Calculated properties

compound, space group, case, method, remark, result, observed
Fe₅Co₃Pt₂, "P4/mmm, tetragonal", -, LDA, -, maximum local spin moment 2.582 μ_B, -
ZrTe₂, -, "sheet, strained +1.5% along both in-plane axes", revPBE, without LO-TO splitting, highest optical phonon frequency at Γ 201 cm⁻¹, -
HfO₂, "P6₄22, hexagonal", pressurized to 2 GPa, PBE, -, ρ 5.833 g cm⁻³; nearest-neighbor distance averaged over all atoms 1.945 angstrom; shortest Hf–neighbor distance in the first coordination shell 1.945 angstrom; longest center-to-vertex distance in the Hf coordination polyhedron 1.948 angstrom; relative volume change -19.68 %, "HfO2 (tetragonal, P42/nmc) at ambient pressure: density 10 g/cm³"
BaSrMn₂O₆, "Fm-3m, cubic", -, r2SCAN, not the ground state; doubtful, density of states within about 0.2 eV of the Fermi energy 0.139 states/eV per atom; electron spin polarization in an energy window around EF 11.22 %, -
Tl₃AsS₃, "R3m, rhombohedral", "(11-20) plane strained biaxially by +2%, remaining dimensions unchanged", HSE06@PBE, -, theoretical band gap Eg 1.50 eV, -
HfZrGe₂O₈, "Pm, monoclinic", -, PBE, -, mean atomic volume 11.3 Å³ per atom, -
Fe4AsP, P4mm, +1.2% biaxial strain in the (001) plane, revPBE, -, density of states within about 0.4 eV of the Fermi energy 0.962 states/eV per atom; maximum local spin moment 2.085 μ_B, -
cubic RbGeBr₃, -, -, PBEsol, -, ΔHf -1.23 eV/atom, -
TaRuIrCo, "Pmmm, orthorhombic", under uniaxial strain of -0.8% in the [100] direction, PBEsol, -, mean atomic volume 13.6 Å³ per atom, -
WMoIrO₉, "P4mm, tetragonal", pressurized to 12 GPa, rSCAN, -, mean atomic volume 12.8 Å³ per atom, -
Na₂Ag₂SeTe, "P4mm, tetragonal", -, PET-OMat-S (machine-learned potential), -, lowest ω_opt(Γ) (< 0 if imaginary) 42.65 cm⁻¹, -
AlP, "F-43m, cubic", in the unit cell of AlAs, HSE06@PBE, -, theoretical minimum vertical band gap 3.139 eV, "unstrained AlP (zincblende, F-43m): smallest direct gap 3.63 eV (at zone centre, extrapolated to 0 K)"
Ti₃NbC₄, "P-43m, cubic", "ε = +2% along [110], all other strain components zero", LDA, -, density of states within about 0.2 eV of the Fermi energy 0.417 states/eV per atom; E(ε) − E(0) 4.152 meV/atom; uniaxial stress σ (positive in tension) 5.121 GPa, -
Pb₂ZnS₂Se, "P-3m1, trigonal", -, PBEsol, -, ρ 7.526 g cm⁻³; nearest-neighbor distance averaged over all atoms 2.789 angstrom; lattice parameter along the a axis 3.984 angstrom; lattice constant c 9.997 angstrom; average nearest-neighbor distance at the 6-coordinate Zn site 2.626 angstrom, -
GeSc₂Se₂Te₂, "I-4m2, tetragonal", (001) in-plane biaxial strain of +1.6%, r2SCAN, -, theoretical band gap Eg 0.41 eV, -
cubic SrTiO₃, "Pm-3m, cubic", "(001) plane strained biaxially by +3%, remaining dimensions unchanged", HSE06, -, theoretical band gap Eg 3.09 eV, "unstrained SrTiO3 (cubic perovskite, Pm-3m): band gap 3.3 eV (indirect, approximate)"
graphite (C), "P6₃/mmc, hexagonal", +1.12% [1-100]/[11-20] shear strain, GFN1-xTB (tight binding), without LO-TO splitting, highest optical phonon frequency at Γ 1509 cm⁻¹, "unstrained C (hexagonal graphite, P63/mmc): highest zone-centre phonon 1588 cm⁻¹ (298 K, E1u mode, infrared-active, infrared reflectance)"
TaMoS₄, "P-6m2, hexagonal", -, PBE+D3(BJ), -, bulk modulus B0 60 GPa, -
CsCl-type TiNi, -, -, r2SCAN, -, mean atomic volume 13.4 Å³ per atom, TiNi (P21/m): volume 13.73 Å³/atom (diffraction)
In₂GeSiO₇, "Cm, monoclinic", -, PBE, -, ΔHf -1.90 eV/atom, -
LiLaCdP2, Pmmm, at 2.5 GPa, MACE-MPA-0 (machine-learned potential), -, mean atomic volume 19.5 Å³ per atom, -
SnCSi₆, "R3m, rhombohedral", -, PET-MAD-S 1.6 (machine-learned potential), without LO-TO splitting, highest optical phonon frequency at Γ 571 cm⁻¹, -
thortveitite-type Ni₂As₂O₇, -, -, PBE+U, -, ΔHf -1.54 eV/atom, -
ZrTiPdSi₃, "Amm2, orthorhombic", -, PBEsol, -, density of states within about 0.2 eV of the Fermi energy 0.702 states/eV per atom, -